Calculated properties

When HfTiMoAu in P4mm is calculated with MACE-MPA-0 (machine-learned potential), the K0 is 144 GPa.

We ran LDA on Zn3Pt6CoNi2 in C2/m (fixed Mg3Pt6CoNi2 cell) and found that its net magnetization is 0.31 μ_B/atom.

We ran PBEsol on K2PtP2 in Cmcm (remark: without LO-TO splitting) and found that its highest phonon wavenumber at q = 0 (without LO–TO splitting) is 492 cm-1.

We ran PET-OMAD-S (machine-learned potential) on SrPtMg2Si in I4mm and found that its average volume per atom is 21.7 Å3/atom.

When Al6PAs5 in P-4m2 (P = 4 GPa) is calculated with HSE06, the theoretical Eg is 1.96 eV.

When TaNi in P4/nmm (fixed TaPd cell) is calculated with r²SCAN, the electron-phonon resistivity at 300 K is 26.4 μΩ cm.

We ran PBEsol on HfPt2Ag in P4/mmm and found that its product of resistivity and electron mean free path, averaged over directions is 15.85 10⁻¹⁶ Ω m², its basal-plane ρλ is 12.51 10⁻¹⁶ Ω m², its bulk resistivity × MFP, c direction is 34.04 10⁻¹⁶ Ω m² and its isotropic Poisson ratio (VRH) is 0.347.

When AlB6N4P3 in R3m (+3% biaxial strain in the (0001) plane) is calculated with r²SCAN (remark: without LO-TO splitting), the highest phonon wavenumber at q = 0 (without LO–TO splitting) is 1160 cm-1.

When CuAg2C3N3Se2S in Cm is calculated with PBEsol, the average volume per atom is 21.5 Å3/atom.

We ran evGW0@r²SCAN on Cd2HgS3 in P6_3mc and found that its theoretical Eg is 1.33 eV.

When In4GaP4As in I-4m2 (P = 2 GPa) is calculated with HSE06, the dilatation ΔV/V is -2.665 %.

When h-MgO in P63/mmc (+1.5% biaxial strain in the (11-20) plane, other dimensions held) is calculated with HSE06, the theoretical lowest direct bandgap is 4.864 eV, the total energy per atom referenced to zero strain is 4.645 meV/atom and the average in-plane stress (tensile positive) is 4.524 GPa. As measured, unstrained MgO (Fm-3m) has a band gap of 7.8 eV.

When β-TiBr3 in P63/mcm is calculated with LDA, the highest spin moment of any atom is 0.001 μB.

When NaAg3TiSe4 in P-43m is calculated with LDA, the enthalpy of formation is -0.60 eV atom⁻¹.

We ran WC on Ba2ReH7 in Cm (-1.6% biaxial strain in the (001) plane) and found that its theoretical Eg is 1.27 eV.

We ran HSE06 on Rb3NbSeTe3 in R3m (under biaxial strain of +2.4% in the (0001) plane, other dimensions fixed) and found that its theoretical Eg is 1.96 eV.

We ran PBEsol on BaCu2As2 in P4/mmm (fixed BaPd2As2 cell) (remark: without LO-TO splitting) and found that its highest phonon wavenumber at q = 0 (without LO–TO splitting) is 186 cm-1.

We ran Stillinger-Weber (force field) on Cd4Zn3S5Te2 in R3m ((0001) biaxial strain, ε = +0.5%) and found that its lowest zone-center optical phonon frequency (negative if imaginary) is 29.83 cm-1.

When Ba4BiAs3O10 in P1 is calculated with r²SCAN (remark: without LO-TO splitting), the highest phonon wavenumber at q = 0 (without LO–TO splitting) is 728 cm-1.

When MgBe7S5Se3 in P3m1 is calculated with PET-OMat-S+D3(BJ) (machine-learned potential), the elastic modulus C44 is 27.99 GPa, the isotropic Poisson ratio (VRH) is 0.280, the longitudinal sound speed in the polycrystalline material is 6.738 km/s, the transverse sound velocity vt of the polycrystalline aggregate is 3.724 km/s and the θD from elastic constants is 491.0 K.

When La5Te in P4/mmm is calculated with PBEsol, the average volume per atom is 33.4 Å3/atom.

When In6Al2N5As3 in Cm is calculated with PBEsol (remark: without LO-TO splitting), the highest phonon wavenumber at q = 0 (without LO–TO splitting) is 654 cm-1.

We ran LAK on Cu3SbS4 in P-43m and found that its average DOS within approximately ±0.2 eV of the Fermi level is 0.209 states/eV per atom.

When Cs2TeBr4I2 in I4/mmm is calculated with PBEsol, the lowest zone-center optical phonon frequency (negative if imaginary) is 14.78 cm-1.